DFT results

Calculations on monoclinic PtNiO4 (C2/m) with HISS+SOC yield a calculated minimum direct band gap of 2.078 eV. With GW (G0W0@PBE), we obtain for hexagonal MgZnO2 (P-6m2) a calculated minimum direct band gap of 3.777 eV. When MgZnO2 (alloy, P63mc) is measured, the band gap is 4.5 eV (film). With DD-RSH-CAM, we obtain for ZrSn2S4Se2 (P3m1) (-1.5% uniaxial strain along [11-20]) a calculated minimum direct band gap of 2.024 eV. Calculations on monoclinic BeCd5S4Se2 (Cm) with hybrid DFT (HSE06) yield a calculated minimum direct band gap of 2.090 eV. With DD-RSH-CAM+SOC, we obtain for Hf2SnS3Se3 (P3m1) a calculated minimum direct band gap of 1.783 eV. With DD-PBE0, we obtain for rhombohedral Au3TaSSe3 (R3m) (on the lattice of Ag3TaSSe3) a calculated minimum direct band gap of 1.883 eV. With SCAN, we obtain for monoclinic Sb4O2S2TeSe (Cm) a calculated minimum direct band gap of 0.852 eV. Calculations on SnMoS4 (R3m) with HSE06+D3(BJ) yield a calculated minimum direct band gap of 1.514 eV. With HISS, we obtain for trigonal TiMoSSe3 (P3m1) (-0.8% biaxial strain in the (0001) plane) (remark: doubtful) a calculated minimum direct band gap of 1.273 eV. With DD-r2SCANH, we obtain for Li2TlAsI6 (R-3) (+2% uniaxial strain along [0001]) a calculated minimum direct band gap of 3.131 eV. Calculations on rhombohedral RbScC2O6 (R-3) with DFT (LDA) yield a calculated minimum direct band gap of 3.249 eV. Calculations on Cd2InAl3O8 (R-3m) (on the lattice of Zn2InAl3O8) with B3PW91 yield a calculated minimum direct band gap of 4.626 eV. With hybrid DFT (HSE06), we obtain for trigonal Cs2La2SSe3 (P3m1) a calculated minimum direct band gap of 3.366 eV. With rev-vdW-DF2, we obtain for Na2LiGaF6 (Fm-3m) a calculated minimum direct band gap of 5.705 eV. Calculations on trigonal Li2H6PtO6 (P-3) (-0.75% biaxial strain in the (0001) plane) with GLLB-SC yield a calculated minimum direct band gap of 4.426 eV. Calculations on tetragonal In4PAs2Sb (I-42m) with hybrid DFT (HSE06) yield a calculated minimum direct band gap of 0.462 eV.